| Crystal | Space group | System | Functional | Remark | Result | measured |
|---|---|---|---|---|---|---|
| Ag2HOI | #62 | - | PBE+D4 | doubtful: it includes the strain energy of another functional's geometry | energy of formation -0.43 eV per atom | - |
| Ba2TiNbS6 | P-3m1 | -1.6% uniaxial strain along [1-100] | CHGNet 0.3.0 (machine-learned potential) | doubtful: this method may have relaxed the cell to another structure than the given one | energy relative to the unstrained cell -2.549 meV/atom; uniaxial stress, positive in tension -0.650 GPa | - |
| ZrVWC2 | #160 | biaxially strained by +1.2% in the (0001) plane | DFT (PBEsol) | - | volume 12.2 Å³ per atom | - |
| cubic PZO | #221 | - | DFT (r2SCAN) | - | density 7.982 g/cm³; mean distance to the nearest neighbour 2.253 Å; lattice constant a 4.162 Å; shortest distance from Pb to another atom 2.943 Å | density 7.9826 g/cm³ (cubic perovskite, 520 K, X-ray density from lattice constant), a = 4.16 Å (cubic perovskite, paraelectric, 523 K) |
| CsTlBrF2 | #44 | +2% strain along the [001] axis, no transverse cell relaxation | MACE-MPA-0+D3(BJ) (machine-learned potential) | - | energy relative to the unstrained cell 0.705 meV/atom; uniaxial stress, positive in tension 0.395 GPa | - |
| NaAgCl2 | #160 | - | DFT (PBEsol) | - | mean electron mass 0.37 electron masses | - |
| TaNbSe3Te | P3m1 | - | DFT-LDA | - | density of states within about 0.2 eV of the Fermi level 0.916 states/eV per atom | - |
| KSr2AsCl2 | #187 | - | DFT (PBEsol) | - | density 3.229 g/cm³; mean distance to the nearest neighbour 3.100 Å; lattice constant a 4.322 Å; lattice constant c 11.45 Å; mean distance from the Cl site to its 6 nearest neighbours 3.198 Å | - |
| In2AgF3 | #164 | - | PBE0@PBE | - | calculated band gap 1.71 eV | - |
| ZnAuAlO4 | #160 | external pressure of 16 GPa | PET-OMat-S (machine-learned potential) | - | volume 10.8 Å³ per atom | - |
| tetradymite-type Sb2SeTe2 | R-3m | - | PBE+D3(BJ) | - | volume 29.7 Å³ per atom | volume 30.32 Å³/atom (302 K, diffraction) |
| Tl2BiSbTe4 | C2/m | - | PET-OMat-S (machine-learned potential) | without LO-TO splitting | top optical phonon 122 cm⁻¹ | - |
| MoGeSi | P4/mmm | -0.75% biaxial strain in the (001) plane | DFT (PBEsol) | - | density of states within about 0.2 eV of the Fermi level 0.156 states/eV per atom; energy relative to the unstrained cell 2.503 meV/atom; mean in-plane stress, positive in tension -3.518 GPa | - |
| AlB3P4 | #187 | - | hybrid DFT (HSE06) | - | calculated smallest direct gap 1.114 eV | - |
| HfTi2N3 | Immm | - | SevenNet-0 (machine-learned potential) | - | shear modulus (Hill average) 117.3 GPa; Young's modulus (Hill average) 308.8 GPa; Poisson's ratio (Hill average) 0.316; longitudinal speed of sound in a polycrystal 7.206 km/s; transverse speed of sound in a polycrystal 3.734 km/s; elastic Debye temperature 570.0 K | - |
| Co5Ni2SiGe3 | #187 | external pressure of 12 GPa | DFT (r2SCAN) | - | net moment 0.33 μB per atom | - |
| cubic perovskite GeTiO3 | - | - | RPBE | doubtful | hole mass (harmonic mean over directions) 1.457 m_e | - |
| Be3La2P4 | #187 | - | DFT (PBE) | - | lowest optical phonon at the zone centre (negative if imaginary) 35.32 cm⁻¹ | - |
| Ti5HfCN5 | #156 | - | PET-OMAD-S (machine-learned potential) | - | volume 9.8 Å³ per atom | - |
| zinc telluride | - | -4.5% axial strain in the [110] direction | DFT (r2SCAN) | - | energy relative to the unstrained cell 13.36 meV/atom; uniaxial stress, positive in tension -3.401 GPa | - |
| Ga2B2N3As | #25 | external pressure of 2 GPa | rev-vdW-DF2 | - | hole mass (harmonic mean over directions) 0.989 m_e | - |
| ordered TiSnTe0.5S1.5Se2 | - | isolated sheet | DFT (PBEsol) | doubtful | work function 5.80 eV | - |
| In4Ga3P5As2 | #160 | - | PW91 | doubtful: the gap is so narrow that the bands may be inverted | mean electron mass 0.02 electron masses | - |
| ordered AlTa0.5Nb0.5O4 | #8 | - | PET-OMat-S (machine-learned potential) | without LO-TO splitting | top optical phonon 919 cm⁻¹ | - |